DFT results

- Mg2CdSe2Te [Cmc21]: optB86b-vdW formation enthalpy -0.93 eV/atom
- Ge1 Si1 Sn1 [P-3m1, #164]: MACE-MPA-0 (machine-learned potential) frequency of the lowest Γ-point optical mode (negative values denote imaginary frequencies) 43.72 cm^-1
- Al2 In2 N1 P3 [Pmm2, #25], uniaxial strain ε = +1.5% along [010]: HISS mean atomic volume 19.7 Å³/atom
- Ga1 Mo6 Sb1 [Pm-3, #200]: PET-OMat-S (machine-learned potential) (remark: without LO-TO splitting) highest optical phonon frequency at Γ 254 cm^-1
- Hf1 Ni1 Si4 Ti2 [Pm, #6]: DFT-r2SCAN crystallographic density Dx 6.081 g/cm3, average nearest-neighbour interatomic distance 2.412 Å, unit cell dimension a 4.915 Å, b lattice parameter 3.694 Å, lattice parameter c 6.794 Å, conventional unit cell angle β 99.66 degrees
- Cs2 Hg1 Sn1 Te4 [I-42m, #121]: DFT (LDA) K0 21 GPa
- NaInSe2 [P-3m1], -2% biaxial strain in the (0001) plane: DFT-PBEsol mean atomic volume 23.2 Å³/atom; vs lab value: unstrained NaInSe2 (R-3m): volume 23.79 Å³/atom (diffraction)
- Cs1 Fr3 H4 Pt2 [Amm2, #38]: DFT-r2SCAN mean atomic volume 27.5 Å³/atom
- Mg3 S4 Zn1 [P4/mmm, #123]: DFT-PBEsol calculated smallest valence-to-conduction band gap at the same k-point 1.628 eV
- YMoN3 [Ama2], +1.5% biaxial strain in the (010) plane, other dimensions held: DFT-PBEsol energy difference ΔE with respect to the unstrained lattice 6.502 meV per atom, half-trace of the in-plane stress tensor (compression negative) 4.648 GPa
- Cu2 Na2 Te4 Ti1 [C2/m, #12]: BEEF-vdW calculated VBM–CBM gap 0.00 eV
- Ba1 Bi1 Cu1 Te3 [P2_1/m, #11]: DFT-HSE06 calculated VBM–CBM gap 1.29 eV
- Al1 Mo1 Ti2 [P4/mmm, #123]: PET-OMat-S (machine-learned potential) elastic constant C44 53.88 GPa, Hill-averaged Poisson ratio 0.309, longitudinal wave speed cL in a polycrystal 6.068 km/s, vt (polycrystal) 3.188 km/s, Debye temperature from elastic constants 419.4 K
- Bi2 Os1 [Pnnm, #58]: SevenNet-l3i5 (machine-learned potential) K0 101 GPa
- Ba1 Br1 Pt1 Sr1 [P2_1/m, #11], lattice fixed to that of BaSrPtI: DFT-PBEsol calculated VBM–CBM gap 0.00 eV
- vacancy-ordered double perovskite rubidium hafnium chloride [Fm-3m, #225]: PET-MAD-S 1.6 (machine-learned potential) mean atomic volume 29.3 Å³/atom